Task: estimate the PET-OMAD-S (machine-learned potential) result for AlCuMg2Se4 [I-42m] (+3% biaxial strain in the (100) plane) (remark: without LO-TO splitting).
Answer: highest zone-center phonon frequency 337 cm⁻¹

Q: What does HISS give for La3Te2S [P-3m1] (at 4 GPa)?
A: The computed band gap is 0.00 eV.

Task: estimate the r2SCAN+D3(BJ) result for AlIn5Sb4As2 [P3m1].
Answer: volume 31.5 Å³ per atom

Q: What does r2SCAN give for Zn2Sr3K [P4mm]?
A: The resistivity at 300 K is 47.5 μΩ cm.

Task: estimate the HSE06 result for Zr2N2O [I4/mmm].
Answer: computed band gap 2.72 eV

Q: What does PBEsol give for Al2MgO4 spinel [Fd-3m] (+1.6% uniaxial strain along [110], other dimensions held)?
A: The computed smallest direct gap is 5.009 eV.

Task: estimate the r2SCAN result for ordered Ta0.5Nb0.5N [P31m] (remark: doubtful).
Answer: density of states within about 0.4 eV of the Fermi level 0.103 states/eV per atom

Task: estimate the PBEsol+DMFT result for AlMoTi2 [P4_2/mmc].
Answer: largest lasting moment of a d shell in the paramagnet 0.251 μB, largest instantaneous moment of a d shell 1.765 μB and mass enhancement of the quasiparticles 1.239

Q: What does BEEF-vdW give for Sn2PbSi [P3m1]?
A: The volume is 34.6 Å³ per atom.

Q: What does MACE-MPA-0 (machine-learned potential) give for ZnRh2Hf [Fm-3m]?
A: The formation energy is -0.85 eV per atom.

Q: What does SG4 give for AlTlPAs [R3m]?
A: The elastic constant C33 is 118.3 GPa, the elastic constant C44 is 26.66 GPa, the Poisson's ratio (Hill average) is 0.292, the longitudinal speed of sound in a polycrystal is 4.308 km/s, the transverse speed of sound in a polycrystal is 2.335 km/s and the elastic Debye temperature is 266.3 K.

Q: What does AM05 give for Ba6Se3TeS2 [C2/m] (remark: doubtful: it includes the strain energy of another functional's geometry)?
A: The formation energy is -1.99 eV per atom.

Q: What does LDA give for Sn2Sc [Cmcm]?
A: The bulk modulus is 76 GPa.

Task: estimate the r2SCAN result for AlTiCo10 [Imm2] (remark: doubtful).
Answer: density of states within about 0.4 eV of the Fermi level 0.939 states/eV per atom, spin polarisation near the Fermi level -63.52 %, highest zone-centre vibration of the computed cell 361.8 cm⁻¹, largest spin moment on one atom 1.793 μB and energy of mixing from Co5Al and Co5Ti in the P-62m structure 13.01 meV/atom

Q: What does SOGGA give for MoWV2Si4 [Pmm2]?
A: The density of states within about 0.2 eV of the Fermi level is 0.694 states/eV per atom.

Task: estimate the MACE-MPA-0 (machine-learned potential) result for TaBiSr2O6 [C2/m].
Answer: bulk modulus 125 GPa

Task: estimate the HSE06 result for TlAgSe2 [R-3m] (+1.2% biaxial strain in the (11-20) plane).
Answer: volume 23.5 Å³ per atom
Experimentally, unstrained TlAgSe2 (P-31m) has a volume of 28.01 Å³/atom (diffraction).

Task: estimate the PBEsol result for ZnCuAg2 [P4mm] (on the lattice of Ir2CuZn).
Answer: resistivity times mean free path, ρλ (along c) 8.300 10⁻¹⁶ Ω m²

Task: estimate the PET-OMat-S (machine-learned potential) result for ZnHg2Cd2S5 [R3m].
Answer: formation energy -0.45 eV per atom

Q: What does r2SCAN give for wurtzite GaN?
A: The volume is 11.4 Å³ per atom.
Experiment gives it a volume of 11.52 Å³/atom (diffraction).

Q: What does HSE12 give for KC2S2 [I4/mmm]?
A: The computed smallest direct gap is 2.770 eV.

Task: estimate the optB88-vdW result for TiHf2Se3S3 [P1].
Answer: hole mass (harmonic mean over directions) 0.320 m_e

Task: estimate the LDA result for NbZr [Fd-3m].
Answer: volume 19.0 Å³ per atom

Task: estimate the r2SCAN-L result for NiAgIn4 [P4/mmm] (at 3 GPa).
Answer: density of states within about 0.2 eV of the Fermi level 0.374 states/eV per atom